DFT results

shirokshinite (KNaMg2Si4O10F2) was studied in PBEsol, where its cell volume per atom equals 12.2 Å^3/atom. Experimentally, it has a volume of 12.02 Å³/atom (diffraction). Within r2SCAN+rVV10, Ti3TeS5 [#156] is found to have a cell volume per atom of 20.6 Å^3/atom. MgMo3S4 [P-1] was studied in r2SCAN, where its cell volume per atom equals 17.7 Å^3/atom. Within PBEsol, ZnAlSbTe [#160] is found to have a cell volume per atom of 28.6 Å^3/atom. Within r2SCAN+D4, SiS [Pnma] (no spin) is found to have a cell volume per atom of 19.0 Å^3/atom. HfZr5Zn4 [#99] was studied in r2SCAN, where its cell volume per atom equals 19.4 Å^3/atom. Cu2Al3 [#164] was studied in r2SCAN, where its cell volume per atom equals 14.5 Å^3/atom. Within r2SCAN, Mg2CdZn2Te5 [#119] is found to have a cell volume per atom of 31.9 Å^3/atom. Within r2SCAN, Ga11Se16 [P-4m2] is found to have a cell volume per atom of 22.7 Å^3/atom. Within r2SCAN+rVV10, CaSn2As2 [#166] is found to have a cell volume per atom of 25.9 Å^3/atom. Within r2SCAN, NiPdTe [#62] is found to have a cell volume per atom of 16.6 Å^3/atom. Within r2SCAN, Gd2CCl [#194] is found to have a cell volume per atom of 20.3 Å^3/atom.